DFT results

[rVV10] SnAs (C2/m): formation energy from the elements = -0.05 eV atom⁻¹
[SevenNet-l3i5 (machine-learned potential)] Ag2InSn (Amm2): formation energy from the elements = 0.00 eV atom⁻¹
[LDA] IrRh2Al3 (P4/mmm): formation energy from the elements = -1.08 eV atom⁻¹
[HSE06] TiTa2Sb (Ama2) (remark: doubtful: it includes the strain energy of another functional's geometry): formation energy from the elements = -0.29 eV atom⁻¹
[PET-OMat-S (machine-learned potential)] Mn2Fe2HfZrSi4 (C222): formation energy from the elements = -0.62 eV atom⁻¹
[PBEsol] KNa3S4O10 (Pm): formation energy from the elements = -1.58 eV atom⁻¹
[PBEsol] Mg3CdS4 (P-43m): formation energy from the elements = -1.23 eV atom⁻¹
[LDA] RaTiO3 (Pm-3m): formation energy from the elements = -3.42 eV atom⁻¹
[HSE06] SnGeC6 (P3m1): formation energy from the elements = 1.34 eV atom⁻¹
[RPA@PBEsol] FePt2In (P4/mmm) (remark: not the ground state; doubtful: it includes the strain energy of another functional's geometry): formation energy from the elements = -0.38 eV atom⁻¹
[N12] CaPdTe (I41md): formation energy from the elements = -0.91 eV atom⁻¹
[MACE-MPA-0 (machine-learned potential)] Sr3Cu2O5 (Immm): formation energy from the elements = -2.08 eV atom⁻¹
[PBEsol] Sc2SeS (R-3m): formation energy from the elements = -1.87 eV atom⁻¹
[mBEEF] Ga2Sc3N5 (C2/m): formation energy from the elements = -1.25 eV atom⁻¹
[PBEsol] CdPbN2 (I-42d): formation energy from the elements = 0.60 eV atom⁻¹
[HSE06] LaTaO4 (Cmc21): formation energy from the elements = -3.40 eV atom⁻¹
[HSE06] Ba2Ag2S2Se (C2/m): formation energy from the elements = -1.37 eV atom⁻¹
[HSE06] ZrTaAlC (P-6m2) (remark: doubtful: it includes the strain energy of another functional's geometry): formation energy from the elements = -0.74 eV atom⁻¹
[optB88-vdW] LiNbO3-type MgTiO3: formation energy from the elements = -3.28 eV atom⁻¹; vs observed: MgTiO3 (geikielite, R-3): formation enthalpy -375.8 kcal/mol
[PET-OMat-S (machine-learned potential)] BaCaZnSe3 (Cmcm): formation energy from the elements = -1.58 eV atom⁻¹
[rSCAN] pyrite-type PtP2 (Pa-3) (remark: doubtful: it includes the strain energy of another functional's geometry): formation energy from the elements = -0.77 eV atom⁻¹
[r²SCAN] Ag2B2SeS3 (P1): formation energy from the elements = -0.28 eV atom⁻¹
[PET-OMat-S (machine-learned potential)] Sr2AgP (R-3m): formation energy from the elements = -0.69 eV atom⁻¹
[HSE06] Mg2HfTiAg8 (Immm): formation energy from the elements = -0.05 eV atom⁻¹
[r²SCAN] InGa3Al2Sb6 (P3m1): formation energy from the elements = -0.22 eV atom⁻¹
[r²SCAN+D3(BJ)-ATM] CsLiI2 (Immm) (remark: doubtful: it includes the strain energy of another functional's geometry): formation energy from the elements = -1.77 eV atom⁻¹
[HSE06] YAu2Si2 (I4/mmm): formation energy from the elements = -0.61 eV atom⁻¹
[TM] ZrAuGe2 (P4/mmm): formation energy from the elements = -0.49 eV atom⁻¹
[LDA] CoPt (Pmma): formation energy from the elements = -0.04 eV atom⁻¹; vs observed: CoPt (P4/mmm): formation enthalpy -25 kJ/mol, or -0.13 eV/atom (thermochemical compilation)
[PET-MAD-S 1.6 (machine-learned potential)] TiNbMo3Al (Amm2): formation energy from the elements = -0.08 eV atom⁻¹
[PET-OMat-S (machine-learned potential)] Hf2GeSb3 (P-4m2): formation energy from the elements = -0.44 eV atom⁻¹
[MS-B86bl] ZrTiN2O (C2/m) (remark: doubtful: it includes the strain energy of another functional's geometry): formation energy from the elements = -1.94 eV atom⁻¹